First-principles data

r²SCAN+D3(BJ) run on SnWMoS6 (space group Cm, No. 8) (remark: doubtful) finished: directional harmonic mean hole mass ⟨1/m_h*⟩⁻¹ = 1.293 mₑ
OFR2 run on L12 ScRh3 finished: calculated energy gap = 0.00 eV
TASK run on ScO (space group R-3m) finished: calculated energy gap = 0.00 eV
r2SCAN run on V2Au (space group C2/m), (001) surface, 17.7 Å film finished: electron work function = 4.58 eV
PBEsol run on KFeAs (space group P4/nmm, No. 129) finished: cell length a = 3.845 angstrom, length of lattice vector c = 10.30 angstrom, theoretical density = 3.705 g/cm^3, mean nearest-neighbour (NN) spacing = 2.613 angstrom, shortest interatomic distance d_min = 2.301 angstrom
HISS run on Ti3IrRh2 (101) surface (space group P4/mmm, No. 123), 8.4 Å slab (remark: doubtful: it includes the strain energy of another functional's geometry) finished: E_surf = 2.27 J/m2
r2SCAN run on La3CuSiSe7 (space group P6_3, No. 173) finished: E_form = -1.70 eV atom⁻¹
r2SCAN run on TiS2 (space group C2/m, No. 12), 2D form, 3-layer slab finished: calculated energy gap = 0.16 eV; vs observed: TiS2 (P-3m1): band gap 1.0 eV (film, 1 layer, ARPES)
SOGGA run on Pb2CdSeTe2 (space group P3m1, No. 156), neutral O interstitial, 24-atom cell, chemical potentials of the pure elements finished: ΔE_f = -0.86 eV
r2SCAN run on Ba2In2O5 (space group Pmm2, No. 25), In-site Cd (6-fold site), 12.5% Cd substitution (remark: doubtful) finished: total magnetization of the cell = 0.111 Bohr magnetons, largest single-site spin moment (m_max) = 0.017 Bohr magnetons
PBEsol run on InVO4, (001)-oriented film, roughly 7 angstroms thick finished: electron affinity (EA) = 4.84 eV
r2SCAN run on Ti5Ru3 (space group P4/mmm, No. 123) finished: cell length a = 3.071 angstrom, length of lattice vector c = 12.67 angstrom, theoretical density = 7.536 g/cm^3, mean nearest-neighbour (NN) spacing = 2.643 angstrom, shortest interatomic distance d_min = 2.637 angstrom
TASK run on TiSi7C8 (space group Cm, No. 8) finished: calculated largest gap near E_F = 2.245 eV, calculated E_LUMO − E_HOMO = 2.245 eV
r2SCAN run on Mn3P, (001)-oriented film, roughly 9 angstroms thick (remark: not the ground state; doubtful) finished: electron work function = 4.06 eV
PBEsol run on ScCuSe2 (100) surface (space group C2/m, No. 12), 12.5 Å slab finished: electron affinity (EA) = 4.43 eV
HSE06 run on SnGeTe2 (space group Cmcm) (remark: doubtful: it includes the strain energy of another functional's geometry) finished: E_form = -0.07 eV atom⁻¹
PET-OMat-S (machine-learned potential) run on Ti6CoS2 (space group P31m, No. 157), neutral Ti vacancy defect (12-fold site), 27-atom cell, chemical potentials of the pure elements finished: ΔE_f = 1.69 eV
PET-MAD-S 1.6 (machine-learned potential) run on Hf5Sn4 (space group P6_3/mcm, No. 193), Sn-site Sb (8-fold site), 1 out of 16 finished: substitution energy E_sub = -0.27 eV
HSE06 run on omega-phase Ti, substitutional Mn impurity (11-fold site), 1 out of 36 finished: DOS within ~0.4 eV of E_F = 0.620 states/eV per atom
r²SCAN+rVV10 run on ordered Zr0.5Ti0.5As (space group P6_3mc, No. 186), Ti-site Mo, 1 out of 8 finished: DOS within ~0.4 eV of E_F = 0.454 states/eV per atom
PBEsol+DMFT run on Fe11Si5 (space group Pm-3m, No. 221) finished: maximum PM-phase persistent d-shell moment = 2.374 Bohr magnetons, max. d-shell μ_inst = 2.629 Bohr magnetons
r2SCAN run on WRh3Al2 (space group P4/mmm, No. 123) finished: elastic stiffness c33 = 378.1 GPa, elastic stiffness c44 = 162.3 GPa, ν_VRH = 0.260, speed of sound (longitudinal, polycrystalline) = 6.274 km/s, polycrystalline transverse sound velocity = 3.573 km/s, elastic-constant Debye temperature T_D = 494.9 K
HISS run on TiNiGe (space group P4/nmm, No. 129) finished: DOS within ~0.4 eV of E_F = 0.265 states/eV per atom
HSE06 run on GaGeO3 (space group P-31m, No. 162) finished: calculated energy gap = 3.92 eV